formula  space group  case  method  remark  result  lab value
BaSrCa2Ti4O12  #139  -  PBE0+D3(BJ)-ATM  -  calculated band gap 4.0 eV  -
ThSe2  Pnma  -  DFT-PBEsol  -  atomic volume 25 Å3/atom  volume 25.41 Å³/atom (diffraction)
TiTaSi2  #6  at p = 7.5 GPa  DFT-PBE  -  electronic DOS in a window of about ±0.4 eV centered on the Fermi energy 0.525 states/eV per atom  -
HfTiB2  #26  +2% [100] uniaxial strain  DFT-PBEsol  -  distance from B to its farthest first-shell neighbor 1.867 Å; average transverse strain -0.320 %  -
Co4HfZrSi4  #65  -  DFT-r2SCAN  doubtful: it includes the strain energy of another functional's geometry  heat of formation -0.7 eV/atom  -
Pt2GeSi  #123  at p = 4 GPa  PET-OMat-S (machine-learned potential)  -  atomic volume 15 Å3/atom  -
Lu2Si3N4O3  #113  -  DFT-r2SCAN  -  Debye temperature from elastic constants 581.0 K  -
MgAg2SiO4  #82  -  MS2  doubtful  reciprocal of the direction-averaged inverse hole effective mass 2.323 m₀  -
HfMoN2  Imm2  -0.5% uniaxial strain along [100]  DFT-PBE  -  electronic DOS in a window of about ±0.2 eV centered on the Fermi energy 0.366 states/eV per atom; strain energy per atom 0.401 meV/atom; uniaxial tensile stress (negative in compression) -2.015 GPa  -
MoReC2S2  #10  -  r²SCAN+rVV10  doubtful: it includes the strain energy of another functional's geometry  heat of formation 0.5 eV/atom  -
YScInN3  #65  -  DFT-PBEsol  -  reciprocal of the direction-averaged inverse hole effective mass 0.378 m₀; energy relative to the ordered I4mm structure 7.334 meV/atom  -
GeZr3O8  #139  -  SevenNet-l3i5 (machine-learned potential)  -  heat of formation -2.7 eV/atom  -
body-centered cubic V  -  -  DFT (LDA)  -  atomic volume 13 Å3/atom  volume 13.85 Å³/atom (diffraction)
Sc3AlSi  #221  -  DFT (LDA)  -  isotropic aggregate VP 6.801 km s⁻¹; transverse sound velocity vt of the polycrystalline aggregate 3.976 km s⁻¹; Debye temperature from elastic constants 460.1 K  -
rhombohedral LaAlO3  #167  +2.4% [1-100] uniaxial strain  DFT (LDA)  -  lattice parameter a 5.394 Å; unit-cell edge length c 12.91 Å; ρ 6.658 g/cm3; average nearest-neighbour interatomic distance 2.008 Å; shortest La nearest-neighbour distance 2.486 Å; distance from La to its farthest first-shell neighbor 2.912 Å  unstrained LaAlO3 (perovskite, R-3c): a = 3.791 Å (298 K, pseudo-cubic); unstrained LaAlO3 (pseudocubic perovskite, R-3c): density 6.51 g/cm³ (single crystal, 298 K)
GeSi2O6  C2  -  DFT-r2SCAN  -  average electron effective mass 0.52 m₀  -
Ba4HfZrPb2O12  #123  -  DFT-r2SCAN  doubtful: it includes the strain energy of another functional's geometry  heat of formation -2.8 eV/atom  -
CuPt-ordered In2PAs  #160  +3% (10-10) biaxial strain  GFN1-xTB (tight binding)  -  atomic volume 28 Å3/atom  -
ZrSnS4  -  sheet, uniaxial strain εyy = +2%, y in-plane and ⊥ shortest lattice vector  DFT-PBEsol  -  strain energy per atom 2.710 meV/atom; 2D uniaxial stress σ (positive in tension) 1.110 N/m  -
SnSiO4  #69  lattice parameters set to GeSiO4 values  HSE06@PBE  -  calculated min. direct gap 4.372 eV  -
19H-SiC  -  -  DFT-r2SCAN  -  average electron effective mass 0.40 m₀  SiC (α, wurtzite, P63mc): electron mass 0.6 m_e
Ba2CuCrF8  #69  -1.5% (100) biaxial strain  PET-OMat-S (machine-learned potential)  -  strain energy per atom 2.342 meV/atom; mean in-plane stress σ∥ (positive = tensile) -1.450 GPa  -
rutile GeO2  #136  -0.5% (001) biaxial strain  DFT-PBE  -  reciprocal of the direction-averaged inverse hole effective mass 1.299 m₀  -
Au  #229  -  DFT-PBE  -  electronic DOS in a window of about ±0.2 eV centered on the Fermi energy 0.294 states/eV per atom; ⟨vF⟩ 13.70 10⁵ m/s; single-crystal elastic constant C11 135.6 GPa; single-crystal elastic constant C12 145.1 GPa; single-crystal elastic constant C44 56.62 GPa  -